Calculated properties

| compound | symmetry | system | experiment | theory | remark | result |
|---|---|---|---|---|---|---|
| ZnLiPS₄ | I4̄ | neutral native Li interstitial (Liᵢ), cell size N_atoms = 35 | undoped ZnLiPS4 (I-4): band gap 3.38 eV (powder, optical gap) | PW91 | doubtful: the moment doesn't fit the electron count, so bands are partly filled on this k-mesh | computed largest spacing between adjacent energy levels near the Fermi level 2.482 eV; computed energy separation between the highest filled and lowest empty states 0.000 eV |
| Na2SiO3 | Cmc21 | - | - | HSEsol | - | computed largest spacing between adjacent energy levels near the Fermi level 5.585 eV; computed energy separation between the highest filled and lowest empty states 5.585 eV |
| Bi₂Sb₂STe₅ | Cm | - | - | DFT (LDA) | - | computed largest spacing between adjacent energy levels near the Fermi level 0.213 eV; computed energy separation between the highest filled and lowest empty states 0.213 eV |
| ZnCdMg₂S₄ | R3̄m | - | - | HSE03 | - | computed largest spacing between adjacent energy levels near the Fermi level 2.143 eV; computed energy separation between the highest filled and lowest empty states 2.143 eV |
| rhombohedral BiFeO3 | R3c | - | - | revPBE | - | computed largest spacing between adjacent energy levels near the Fermi level 1.272 eV; computed energy separation between the highest filled and lowest empty states 1.272 eV |
| NbMoReS6 | - | sheet | - | DFT-HSE06 | - | computed largest spacing between adjacent energy levels near the Fermi level 1.607 eV; computed energy separation between the highest filled and lowest empty states 1.607 eV |
| WMoSe4 | Pmmn | neutral W vacancy, 24-atom cell | Mo0.5W0.5Se2 (monolayer, P63/mmc): optical gap 1.57 eV (monolayer, 300 K, photoluminescence) | vdW-DF2 | - | computed largest spacing between adjacent energy levels near the Fermi level 0.259 eV; computed energy separation between the highest filled and lowest empty states 0.000 eV |
| ordered AlP₀.₅As₀.₅ | R3m | As-site Ge (Ge_As), 14.3% Ge doping, in-plane biaxial strain of -1.2%, (0001) orientation (pseudocubic {111}) | - | DFT (LDA) | - | computed largest spacing between adjacent energy levels near the Fermi level 1.010 eV; computed energy separation between the highest filled and lowest empty states 0.000 eV |
| ordered Ga₀.₇₅Al₀.₂₅P | P4̄m2 | - | - | HSE06@PBE | - | computed largest spacing between adjacent energy levels near the Fermi level 2.257 eV; computed energy separation between the highest filled and lowest empty states 2.257 eV |
| Ga2Al2GeO8 | C2/m | - | - | rev-vdW-DF2 | - | computed largest spacing between adjacent energy levels near the Fermi level 3.098 eV; computed energy separation between the highest filled and lowest empty states 3.098 eV |
| NbTaO₅ | Pm | - | - | DFT-PBEsol | - | computed largest spacing between adjacent energy levels near the Fermi level 1.751 eV; computed energy separation between the highest filled and lowest empty states 1.751 eV |
| Zn₃SSeTe | P3m1 | Se-site Sb (Sb_Se), 1/4 substitution | - | PBE0 | doubtful: the k-mesh, or the interpolation on it, may be too coarse | computed largest spacing between adjacent energy levels near the Fermi level 1.302 eV |
| monoclinic Sc₂O₃ | - | - | Sc2O3 (cubic, Ia-3): band gap 6.0 eV | PBE0+D3(BJ)-ATM | - | computed largest spacing between adjacent energy levels near the Fermi level 5.959 eV; computed energy separation between the highest filled and lowest empty states 5.959 eV |
| Ti₃Hf₃N₄O₆ | Amm2 | - | - | DFT-HSE06 | - | computed largest spacing between adjacent energy levels near the Fermi level 3.161 eV; computed energy separation between the highest filled and lowest empty states 3.161 eV |
| LuAlO3 | R3c | - | - | PBE0 | - | computed largest spacing between adjacent energy levels near the Fermi level 7.718 eV; computed energy separation between the highest filled and lowest empty states 7.718 eV |
| ordered Ge₀.₂₅Si₀.₇₅O₂ | Cmmm | - | - | DFT-HSE06 | - | computed largest spacing between adjacent energy levels near the Fermi level 5.589 eV; computed energy separation between the highest filled and lowest empty states 5.589 eV |
| wurtzite AgBr | P6₃mc | Br-site Te (Te_Br), 1/24 substitution | undoped AgBr (Fm-3m): band gap 2.69 eV (single crystal, indirect) | PBE+D3 | - | computed largest spacing between adjacent energy levels near the Fermi level 0.829 eV; computed energy separation between the highest filled and lowest empty states 0.000 eV |
| ordered Zr₀.₂₅Ti₀.₇₅O₂ | P2 | neutral vacancy on the Ti sublattice (V_Ti) (site 1 of 3), cell size N_atoms = 24 | - | HSEsol | doubtful | computed largest spacing between adjacent energy levels near the Fermi level 1.633 eV |
| 2H-MoS2 | P63/mmc | W substituting for Mo, under +2.4% of biaxial strain in the (0001) plane, 1 in 8 | - | DFT-PBE | - | computed largest spacing between adjacent energy levels near the Fermi level 0.590 eV; computed energy separation between the highest filled and lowest empty states 0.590 eV |
| Ca₃GeS | Pnma | - | - | r2SCANh | - | computed largest spacing between adjacent energy levels near the Fermi level 1.310 eV; computed energy separation between the highest filled and lowest empty states 1.310 eV |
| ordered Mg₀.₅Hg₀.₅S | R3m | S-site P (P_S) (next to 1 Hg and 3 Mg), 1/14 substitution | - | B3LYP | - | computed largest spacing between adjacent energy levels near the Fermi level 1.082 eV; computed energy separation between the highest filled and lowest empty states 0.846 eV; largest local magnetic moment (spin contribution) 0.143 μB |
| wadsleyite (Mg2SiO4) | Imma | Ga substituting for Mg (site 1 of 3), 1 in 8 | undoped Mg2SiO4 (forsterite, Pnma): band gap 7.8 eV | DFT-r2SCAN | - | computed largest spacing between adjacent energy levels near the Fermi level 3.700 eV; computed energy separation between the highest filled and lowest empty states 0.000 eV |
| zinc-blende GaP | F-43m | - | band gap 2.26 eV (approximate) | DFT (LDA) | doubtful: the k-points may have missed a band edge, or a crossing of bands | computed largest spacing between adjacent energy levels near the Fermi level 1.498 eV; computed energy separation between the highest filled and lowest empty states 1.498 eV |
| GeS | - | S-site I (I_S) in a sheet, 1/16 substitution | - | LAK | - | computed largest spacing between adjacent energy levels near the Fermi level 1.915 eV; computed energy separation between the highest filled and lowest empty states 0.000 eV |